formula; symmetry; system; functional; calculated bandgap energy [eV]; experimental value
TiZrHfGeO8; I-4, no. 82; -; DFT (PBEsol); 3.16; -
SnTiS2Se2; C2/m, no. 12; uniaxially strained by +3% along [010]; vdW-DF; 0.00; -
Ti2SnPb3O9; Pmm2, no. 25; -; DFT (r2SCAN); 2.51; -
ordered Al0.75Ga0.25N; Pm-3m, no. 221; -; revPBE; 1.67; Al0.75Ga0.25N (alloy, P63mc): band gap = 5.2 eV (film, doped, 295 K, photoluminescence)
TaAl2; Fm-3m; -; AM05; 0.00; -
TlCu2Se2; I4/mmm, no. 139; -; revPBE; 0.00; -
Bi2SnTe4; -; 2D sheet; DFT-LDA; 0.66; -
Hf3SiO8; P2/m; -; DFT (PBEsol); 2.99; -